DFT results

According to DFT-PBEsol, hexagonal Pb$_2$SeTe [P$\bar{6}$m2, #187] (remark: without LO-TO splitting) has a highest phonon wavenumber at q = 0 (without LO–TO splitting) of 140 cm⁻¹. At the MACE-MPA-0 (machine-learned potential) level, cubic hafnium zirconium oxide (Hf$_3$ZrO) [Pm$\bar{3}$m, #221] (remark: without LO-TO splitting) shows a highest phonon wavenumber at q = 0 (without LO–TO splitting) of 348 cm⁻¹. At the GFN1-xTB (tight binding) level, W2TiS5Te [Cm] (remark: without LO-TO splitting) shows a highest phonon wavenumber at q = 0 (without LO–TO splitting) of 421 cm⁻¹. According to DFT-r2SCAN, MoCo4Al3 [P4/mmm] (remark: without LO-TO splitting) has a highest phonon wavenumber at q = 0 (without LO–TO splitting) of 389 cm⁻¹. At the DFT-r2SCAN level, SiTe2 [I-42d] (-0.8% uniaxial strain along [001]) (remark: without LO-TO splitting) shows a highest phonon wavenumber at q = 0 (without LO–TO splitting) of 378 cm⁻¹. At the DFT-HSE06 level, cubic ScPt$_7$ intermetallic [Fm$\bar{3}$m, #225] (remark: without LO-TO splitting) shows a highest phonon wavenumber at q = 0 (without LO–TO splitting) of 218 cm⁻¹. According to DFT-PBEsol, hexagonal potassium silver selenide (KAgSe) [P6$_3$/mmc, #194] (remark: without LO-TO splitting) has a highest phonon wavenumber at q = 0 (without LO–TO splitting) of 158 cm⁻¹. At the DFT-PBEsol level, ZrO2 [C2/m] (on the lattice of TiO2) (remark: without LO-TO splitting) shows a highest phonon wavenumber at q = 0 (without LO–TO splitting) of 998 cm⁻¹. Measurements on unstrained ZrO2 (monoclinic, P21/c) find a highest zone-centre phonon of 753 cm⁻¹ (powder, Raman spectroscopy). At the WC level, tetragonal Cs$_2$SCl$_4$Br$_2$ [I4/mmm, #139] (remark: without LO-TO splitting) shows a highest phonon wavenumber at q = 0 (without LO–TO splitting) of 345 cm⁻¹. At the MACE-MPA-0 (machine-learned potential) level, hexagonal Ti$_6$HfAl intermetallic [P$\bar{6}$m2, #187] (remark: without LO-TO splitting) shows a highest phonon wavenumber at q = 0 (without LO–TO splitting) of 221 cm⁻¹. According to MACE-MPA-0 (machine-learned potential), Ti2Cu3 [C2/m] (on the lattice of Ti2Pd3) (remark: without LO-TO splitting) has a highest phonon wavenumber at q = 0 (without LO–TO splitting) of 191 cm⁻¹. At the r²SCAN+D3(BJ) level, triclinic NSe$_2$O [P$\bar{1}$, #2] (remark: without LO-TO splitting) shows a highest phonon wavenumber at q = 0 (without LO–TO splitting) of 859 cm⁻¹.